Within r2SCAN, tetragonal Fe2B (space group I4/mcm) is found to have a V/N of 9 A^3/atom. Measurements on it find a volume of 9.24 Å³/atom (diffraction).

Within r2SCAN, Lu<sub>5</sub>Th<sub>3</sub>V<sub>5</sub>WRe<sub>2</sub>B<sub>32</sub> (space group Pm, monoclinic) is found to have a calculated band gap E<sub>g</sub> of 0.0 eV.

Within HSE06, chalcopyrite BeSiAs2 (space group I-42d) (temperature: 300) is found to have a largest principal value of the lattice thermal conductivity tensor at 300 K (HSE06, phonon BTE) of 140.19 W/m·K, a HSE06-BTE average κ<sub>lat</sub> at 300 K with no isotope scattering of 139.61 W/m·K, a fractional four-phonon scattering rate Γ<sub>4</sub>/Γ<sub>tot</sub> of heat-carrying phonons at 300 K from the HSE06 Boltzmann transport equation (BTE) of 14.6 %, a Λ<sub>50</sub> at 300 K (phonon BTE, HSE06) of 439.3 nm, an aa component of the lattice thermal conductivity tensor at 300 K (phonon Boltzmann equation, DFT-HSE06) of 137.21 W/m·K and a κ<sub>lat</sub> along the b axis at 300 K from the phonon Boltzmann equation in HSE06 of 137.21 W/m·K.

Within r²SCAN0, Ca5Hg7O12 (space group C2/c) is found to have a magnetization M of 0.0 μB/atom.

Within linear response in r²SCAN, LiB (space group R-3m, rhombohedral) (spin-orbit: if heavy) is found to have a total EPC strength of 0.72.

Within r²SCAN+D4, PtGa<sub>2</sub>V<sub>2</sub>Te<sub>7</sub> (space group P6<sub>3</sub>/mmc, hexagonal) (remark: without scattering by spins) is found to have a direction-averaged phonon thermal conductivity of the isotopically pure crystal at 300 K from the Boltzmann transport equation with r2SCAN of 9.01 W/m·K.

Sr<sub>6</sub>La<sub>2</sub>Al<sub>4</sub>O<sub>15</sub> (space group Cmc2<sub>1</sub>, orthorhombic) was studied in r2SCAN, where its E<sub>form</sub> equals -3.3 eV atom⁻¹.

LiScTi<sub>2</sub>O<sub>6</sub> (space group R3, rhombohedral) was studied in r2SCAN, where its calculated band gap E<sub>g</sub> equals 4.0 eV.

PdBe<sub>2</sub> (space group P-62m, hexagonal) was studied in r2SCAN, where its E<sub>form</sub> equals -0.2 eV atom⁻¹.

CsMoOBr<sub>3</sub>F<sub>2</sub> (space group P-1, triclinic) was studied in rev-vdW-DF2, where its mass density equals 3.95 g/cm^3 and its signed distance to the hull of all other phases (positive above) equals 51 meV per atom.

LuTaP<sub>2</sub> (space group P6<sub>3</sub>/mmc, hexagonal) (temperature: 300) was studied in r2SCAN, where its four-phonon scattering fraction for heat-carrying modes at 300 K from the Boltzmann transport equation with r2SCAN equals 37.4 % and its Λ<sub>50</sub> at 300 K (phonon BTE, r2SCAN) equals 135.1 nm.

The (101) surface of TlPb2Br5 (space group I4/mcm) was studied in r²SCAN+rVV10, where its surface energy γ equals 0.3 J m⁻².

Ag<sub>3</sub>Sn<sub>2</sub>Ge<sub>3</sub>P<sub>6</sub> (space group I-43m, cubic) was studied in r²SCAN+rVV10, where its V/N equals 21 A^3/atom. In the lab, it shows a volume of 20.26 Å³/atom (diffraction).

LiSrGaAl<sub>2</sub>N<sub>4</sub> (space group P4<sub>2</sub>/m, tetragonal) was studied in r²SCAN+rVV10, where its E<sub>form</sub> equals -1.2 eV atom⁻¹.

Within r2SCAN, PdPtS<sub>2</sub>(112) (space group I4<sub>1</sub>22, tetragonal) is found to have an ionisation energy of 5.6 eV.

Within r2SCAN, Bi<sub>2</sub>Ta<sub>3</sub>Nb<sub>3</sub>S<sub>12</sub> (space group P-62m, hexagonal) (temperature: 300) is found to have a four-phonon scattering fraction for heat-carrying modes at 300 K from the Boltzmann transport equation with r2SCAN of 6.4 % and a Λ<sub>50</sub> at 300 K (phonon BTE, r2SCAN) of 45.9 nm.

Within r²SCAN+rVV10, Ba<sub>3</sub>La<sub>2</sub>Ge<sub>2</sub>Se<sub>4</sub> (space group R-3m, rhombohedral) is found to have an E<sub>p</sub>,mid/E<sub>p</sub>,max of the three principal plasma energies of 0.98 and a difference in %R between polarizations (λ = 555 nm) of 5 points.

Within r²SCAN, from the optical spectrum, CsNa2As4 (space group P4/mmm) is found to have an intraband plasma frequency of 6.95 eV.

Within r2SCAN, Hf<sub>2</sub>Pt<sub>4</sub>InSn (space group P-3m1, trigonal) is found to have a B<sub>0</sub> of 187 GPa.

Within r²SCAN+rVV10, KAgThS<sub>3</sub> (space group Cmcm, orthorhombic) is found to have an E<sub>form</sub> of -1.6 eV atom⁻¹.

Within r²SCAN+DMFT at 600 K with no U on the anions, BiNi<sub>2</sub>ScO<sub>6</sub> (space group R3, rhombohedral) (double counting: following, bands: r2scan, kelvin: 600, wavelength: 633) is found to have a R(633 nm) from DMFT of 19 %, an α<sub>DMFT</sub>(λ = 633 nm) of 4.6 per μm, a photon energy at α = 5 × 10⁴ cm⁻¹ for an insulator in DMFT of 1.3 eV and a solar-weighted absorptance of the 200-nm-thick insulator film from dynamical mean-field theory of 64 %.

Within HSE06, HgCd5O6 (space group C2/m) is found to have a V/N of 13 A^3/atom.

Within Meep, on r²SCAN+U with the gap of HSE06, NbV<sub>3</sub>O<sub>10</sub> (space group Pc, monoclinic) is found to have a wire-grid polarizer extinction ratio at 248 nm of 55.0 dB and a transmittance of the wire-grid polariser at a wavelength of 248 nm of 40 %.

Sc<sub>4</sub>AlN<sub>4</sub> (space group I4/mmm, tetragonal) was studied in PBEsol, where its V/N equals 12 A^3/atom.

Within G₀W₀@r²SCAN, before the exciton, BaPdP2O7 (space group Pnma) is found to have a calculated G₀W₀ quasiparticle gap (excitonic effects neglected) of 4.08 eV.

Na<sub>4</sub>Cu<sub>2</sub>TiGeO<sub>8</sub> (space group P-1, triclinic) was studied in r²SCAN+U, where its V/N equals 10 A^3/atom.

Within HSE06, CuHgZnAlSe4 (space group I-4) is found to have a calculated direct band gap of 1.41 eV, a mass density of 5.85 g/cm^3 and a signed distance to the hull of all other phases (positive above) of 4 meV per atom.

ZnI (space group P63/mmc) was studied in HSE06+D3, where its magnetization M equals 0.0 μB/atom.

(SF<sub>3</sub>)(BF<sub>4</sub>) (space group P2<sub>1</sub>2<sub>1</sub>2<sub>1</sub>, orthorhombic) (element: S) was studied in the Bethe-Salpeter equation for an X-ray absorption spectrum (on r²SCAN's bands), where its S K-edge XANES first-peak cross section (BSE) equals 1.49 Mb.

Cs<sub>5</sub>RbIn<sub>2</sub>Bi<sub>2</sub>As<sub>2</sub> (space group C2/m, monoclinic) (start: r²SCAN) was studied in G₀W₀@r²SCAN, where its lowest direct r2SCAN+G0W0 bandgap equals 1.17 eV and its difference between the direct and fundamental band gaps (G0W0 from r2SCAN) equals 0.00 eV.

Within r2SCAN, Ti<sub>4</sub>NbO<sub>5</sub> (space group C2/m, monoclinic) is found to have a shear modulus of 106 GPa and an E-modulus of 270 GPa.

Li<sub>3</sub>Ba<sub>2</sub>NbN<sub>4</sub> (space group Pnnm, orthorhombic) was studied in HSE06, where its E<sub>form</sub> equals -0.7 eV atom⁻¹.